With HSE06, we obtain for Li2MnN2 (space group P-3m1) (-0.75% uniaxial strain along [1-100]) a theoretical band gap of 2.0 eV. Calculations on GeBi2Te4 (space group I-4m2) with HSE06 (remark: doubtful: the step to a band edge, which was taken from another method's bands, may not hold here) yield a theoretical band gap of 0.4 eV. As measured, GeBi2Te4 (trigonal, R-3m) has a band gap of 0.19 eV. With HSE06, we obtain for magnesium sulfide (space group P63mc) a theoretical band gap of 4.6 eV. Calculations on Mg2ZnO3 (space group P-3m1) (-0.5% uniaxial strain along [0001]) with PBEsol yield a theoretical band gap of 3.1 eV. Calculations on TaMoS2Se2 (space group P3m1) with r2SCAN+D3(BJ) yield a theoretical band gap of 0.0 eV. With rSCAN, we obtain for intermetallic Ni5CuBi2 (space group Amm2) a theoretical band gap of 0.0 eV. With LDA, we obtain for Ga8Se7S (space group P3m1) a theoretical band gap of 0.6 eV. Calculations on LiTaO3 (space group R-3c) (at 16 GPa) with PBE yield a theoretical band gap of 3.4 eV. As measured, LiTaO3 (R3c) at ambient pressure has a band gap of 4.8 eV (powder, UV-vis diffuse reflectance).